DFT results

Formula & Symmetry & System & measured & Method & Remark & Result \\
\hline
In3NP2 & P3m1 & - & - & GGA-PBEsol & - & volume 22 Å³/atom \\
r-BN & - & sheet, 4-layer & BN (cubic, F-43m): electron affinity = -0.3 eV & r²SCAN & doubtful & electron affinity 1.1 eV \\
alpha-Ge & - & - & shear modulus = 52 GPa (300 K), Young's modulus = 128 GPa, C11 = 128.5 GPa, C12 = 48.3 GPa (single crystal, 298 K), C44 = 68.16 GPa & GGA-PBEsol & - & density of states within about 0.4 eV of the Fermi level 0.041 states/eV per atom; shear modulus (Hill average) 47.67 GPa; Young's modulus (Hill average) 115.7 GPa; elastic constant C11 114.2 GPa; elastic constant C12 43.71 GPa; elastic constant C44 58.35 GPa \\
Bi2AlGa & P3m1 & (11-20) surface plane, thickness t = 6.7 Å & - & GGA-PBEsol & - & mean distance to the nearest neighbour 2.730 Å; distance between the film's outermost nuclei 5.011 Å; shortest distance between two atoms 2.713 Å \\